First-principles data

cubic BAs [F-43m], -1.5% uniaxial strain along [001] / PET-MAD-S 1.6 (machine-learned potential) (remark: without LO-TO splitting) / highest optical phonon frequency at Γ 682 cm⁻¹; vs lab value: unstrained BAs (zinc blende, F-43m): highest zone-centre phonon 697.7 cm⁻¹ (single crystal, Raman spectroscopy)
monoclinic NiW₃B₄ [Cm, #8], +3.6% shear deformation between [100] and [010] / DFT (PBEsol) (remark: without LO-TO splitting) / highest optical phonon frequency at Γ 780 cm⁻¹
rhombohedral LaAlIn₂O₆ [R3̄, #148] / DFT (PBEsol) (remark: without LO-TO splitting) / highest optical phonon frequency at Γ 594 cm⁻¹
cubic NbVMo₂ [Fm3̄m, #225] / DFT (r2SCAN) (remark: without LO-TO splitting) / highest optical phonon frequency at Γ 277 cm⁻¹
trigonal LaAgSeS [P3m1, #156] / DFT (r2SCAN) (remark: without LO-TO splitting) / highest optical phonon frequency at Γ 296 cm⁻¹
tetragonal RuCo₂NiSi₈ [P4/mmm, #123] / PET-OMat-S (machine-learned potential) (remark: without LO-TO splitting) / highest optical phonon frequency at Γ 398 cm⁻¹
WOBr2I2 [C2/m] / r2SCAN+rVV10 (remark: without LO-TO splitting) / highest optical phonon frequency at Γ 489 cm⁻¹
Cd2Sn2AsSb3 [C2], +3% uniaxial strain along [100], other dimensions held / DFT (PBEsol) (remark: without LO-TO splitting) / highest optical phonon frequency at Γ 193 cm⁻¹
orthorhombic ordered Ga₀.₂Al₀.₈N [Imm2, #44] / DFT (r2SCAN) (remark: without LO-TO splitting) / highest optical phonon frequency at Γ 802 cm⁻¹
KRbAl2S4 [Pm] / DFT-LDA (remark: without LO-TO splitting) / highest optical phonon frequency at Γ 540 cm⁻¹
Zr2SiGeO8 [I-4m2] / SevenNet-0 (machine-learned potential) (remark: without LO-TO splitting) / highest optical phonon frequency at Γ 924 cm⁻¹
cubic SrPdF₆ [Fm3̄m, #225], +3% (001) biaxial strain / DFT (PBEsol) (remark: without LO-TO splitting) / highest optical phonon frequency at Γ 596 cm⁻¹